crystal  symmetry  method  V/N [Å3/atom]  expt.
tetragonal Ag2Cu2O3  I4_1/amd  DFT-r2SCAN  13.3  volume 13.22 Å³/atom (diffraction)
tetragonal YCdAsO  P4/nmm  DFT-r2SCAN  19.0  -